[GGA-PBEsol] ZrSeS₂, Hf_Zr (next to 4 S and 4 Se) in a sheet, substituted fraction x = 1/8 (remark: doubtful): IP = 5.54 eV
[GGA-PBE] NaLaOSe [R3m], (11-20) surface, 4.0 Å film: IP = 4.83 eV
[rev-vdW-DF2] CrBr3 [R-3], sheet, 1 layer: IP = 6.38 eV
[r²SCAN] 4H-germanium(0001) surface [P6₃/mmc, #194], slab thickness 13.3 Å, H-passivated: IP = 4.51 eV
[HSE06@PBE] InGaAlAs₃(010) surface [Imm2, #44], film thickness 8.3 Å: IP = 5.38 eV
[GGA-PBEsol] CaHgF2I2 [R-3m], (11-20) surface, 5.9 Å film: IP = 6.13 eV
[PBE+D3(BJ)] α-gallium(III) oxide(0001) surface, film thickness 6.8 Å: IP = 7.10 eV
[HSE06] ZrSnS₂Se₂ [Pm, #6], 2D form, 2-layer (remark: doubtful): IP = 6.42 eV
[HSE06@PBE] In₅GaSe₆ [Cm, #8], 2D form, 1L nanosheet (remark: doubtful): IP = 6.32 eV
[rVV10] ZrSSe [Cm, #8], 2D form, 1L nanosheet: IP = 6.10 eV
[HSE06@PBE] GeO2, (001) film, about 7 Å thick, with Hf for the outermost Ge: IP = 5.14 eV
[SCAN] TiO2-II [Pbcn], (001) surface, 4.9 Å film: IP = 7.37 eV; vs observed: TiO2 (P42/mnm): ionisation energy 7.57 eV (single crystal, (001) face, UPS work function plus XPS valence-band edge)
[r2SCAN+rVV10] NaLiNb₂Br₁₂ [Pc, #7], 2D form, 1L nanosheet (remark: doubtful): IP = 7.00 eV
[BLYP] HfZrO4 [Pc], (010) surface, 15.1 Å film: IP = 6.92 eV
[GGA-PBE] wurtzite gallium(III) arsenide(112̄0) surface, film thickness 12.2 Å: IP = 5.02 eV; vs observed: GaAs (phase not stated): ionisation energy 5.47 eV (photothreshold)
[GGA-PBEsol] BiSbSe₂Te, 2D form: IP = 5.61 eV